Simulation summary

BiGaO₄ (Cmmm, #65), +4.5% shear deformation between [100] and [001] by r2SCAN (remark: without LO-TO splitting) -> maximum zone-center phonon frequency (no LO-TO splitting) 708 1/cm
GaBr (C2/m), on the lattice of GaCl by rVV10 (remark: without LO-TO splitting) -> maximum zone-center phonon frequency (no LO-TO splitting) 304 1/cm
SnCu₃ (P6₃/mmc, #194), -1% biaxial strain parallel to (0001) by HSE06 (remark: without LO-TO splitting) -> maximum zone-center phonon frequency (no LO-TO splitting) 203 1/cm
Ga₂SbS₄ (I4/m, #87), biaxially strained by +2.4% in the (001) plane, cell otherwise fixed by MACE-MPA-0 (machine-learned potential) (remark: without LO-TO splitting) -> maximum zone-center phonon frequency (no LO-TO splitting) 364 1/cm
Pd₂Nb₃ (I4/mmm, #139), biaxially strained by +3% in the (001) plane, cell otherwise fixed by r2SCAN (remark: without LO-TO splitting) -> maximum zone-center phonon frequency (no LO-TO splitting) 216 1/cm
BaIn2TeSe3 (C2), -3% biaxial strain in the (100) plane by PBEsol (remark: without LO-TO splitting) -> maximum zone-center phonon frequency (no LO-TO splitting) 227 1/cm
CuKF₂ (I4̄2d, #122) by PBEsol (remark: without LO-TO splitting) -> maximum zone-center phonon frequency (no LO-TO splitting) 352 1/cm
Cu8Ga (I4/mmm) by SevenNet-l3i5 (machine-learned potential) (remark: without LO-TO splitting) -> maximum zone-center phonon frequency (no LO-TO splitting) 224 1/cm
CoTiSi (P4/nmm, #129), under 5 GPa by r2SCAN (remark: without LO-TO splitting) -> maximum zone-center phonon frequency (no LO-TO splitting) 447 1/cm
MoW₃S₃Se₅ (P3m1, #156), -1% biaxial strain parallel to (0001) by rVV10 (remark: without LO-TO splitting) -> maximum zone-center phonon frequency (no LO-TO splitting) 399 1/cm
CsLi2P (R-3m) by PBEsol (remark: without LO-TO splitting) -> maximum zone-center phonon frequency (no LO-TO splitting) 457 1/cm
ordered Mg₀.₅Hg₀.₅O (C2/c, #15) by r2SCAN (remark: without LO-TO splitting) -> maximum zone-center phonon frequency (no LO-TO splitting) 639 1/cm
GaRuSr₂ (R3m, #160) by rev-vdW-DF2 (remark: without LO-TO splitting) -> maximum zone-center phonon frequency (no LO-TO splitting) 234 1/cm
KLuSe2 (P-3m1) by PBEsol (remark: without LO-TO splitting) -> maximum zone-center phonon frequency (no LO-TO splitting) 182 1/cm
Ti3NbSi2 (Cmmm) by SevenNet-l3i5 (machine-learned potential) (remark: without LO-TO splitting) -> maximum zone-center phonon frequency (no LO-TO splitting) 314 1/cm
GePb₂Si₂C₄Sn (P1, #1), [001] axis strained uniaxially by +0.5% by HSE06 (remark: without LO-TO splitting) -> maximum zone-center phonon frequency (no LO-TO splitting) 742 1/cm
CrBa₂SbO₆ (Fm3̄m, #225) by PBE0 (remark: without LO-TO splitting) -> maximum zone-center phonon frequency (no LO-TO splitting) 766 1/cm
PbMnF6 (R-3), on the lattice of PbReF6 by MACE-MPA-0 (machine-learned potential) (remark: doubtful; without LO-TO splitting) -> maximum zone-center phonon frequency (no LO-TO splitting) 461 1/cm
PbSi₈C (R3m, #160) by PBEsol (remark: without LO-TO splitting) -> maximum zone-center phonon frequency (no LO-TO splitting) 713 1/cm
NaZr2BiTe2 (R-3m) by PBEsol (remark: without LO-TO splitting) -> maximum zone-center phonon frequency (no LO-TO splitting) 196 1/cm
Y2SiMoO8 (I-4), +2.4% biaxial strain in the (001) plane, other dimensions held by PBEsol (remark: without LO-TO splitting) -> maximum zone-center phonon frequency (no LO-TO splitting) 851 1/cm
InRbO₂ (R3̄m, #166) by PBEsol+D3 (remark: without LO-TO splitting) -> maximum zone-center phonon frequency (no LO-TO splitting) 475 1/cm
CdAg₂I₄ (P4̄2m, #111) by r²SCAN+D3(BJ)-ATM (remark: without LO-TO splitting) -> maximum zone-center phonon frequency (no LO-TO splitting) 145 1/cm
La3RuZn2 (P4/mmm), -0.8% biaxial strain in the (001) plane by HISS (remark: without LO-TO splitting) -> maximum zone-center phonon frequency (no LO-TO splitting) 144 1/cm
wurtzite BP (P6₃mc, #186), +2.25% biaxial strain parallel to (112̄0) by LDA (remark: without LO-TO splitting) -> maximum zone-center phonon frequency (no LO-TO splitting) 797 1/cm [experiment: unstrained BP (zinc blende, F-43m): highest zone-centre phonon 794 cm⁻¹ (300 K, Raman scattering)]
spinel Mg₂GeO₄ by rigid-ion Morse (force field) (remark: without LO-TO splitting) -> maximum zone-center phonon frequency (no LO-TO splitting) 878 1/cm [experiment: highest zone-centre phonon 777 cm⁻¹ (powder, Raman)]
SnCuRh₂ (P4/mmm, #123) by HSE06 (remark: without LO-TO splitting) -> maximum zone-center phonon frequency (no LO-TO splitting) 234 1/cm
MgY2Ag (Fm-3m) by r2SCAN (remark: without LO-TO splitting) -> maximum zone-center phonon frequency (no LO-TO splitting) 232 1/cm
CdMgSeS (I4₁md, #109) by r2SCAN (remark: without LO-TO splitting) -> maximum zone-center phonon frequency (no LO-TO splitting) 267 1/cm
ordered Si₀.₅Ge₀.₅O₂ (P1, #1), under 6 GPa by HSE06 (remark: without LO-TO splitting) -> maximum zone-center phonon frequency (no LO-TO splitting) 1134 1/cm
NaH2N (P-421m), -1% biaxial strain in the (001) plane by LDA (remark: without LO-TO splitting) -> maximum zone-center phonon frequency (no LO-TO splitting) 3216 1/cm [experiment: unstrained NaH2N (Fddd): highest zone-centre phonon 3258 cm⁻¹ (powder, 295 K, Raman spectroscopy)]
InZnPtTi (F4̄3m, #216), using the TiNiZnIn cell parameters by MACE-MPA-0 (machine-learned potential) (remark: without LO-TO splitting) -> maximum zone-center phonon frequency (no LO-TO splitting) 227 1/cm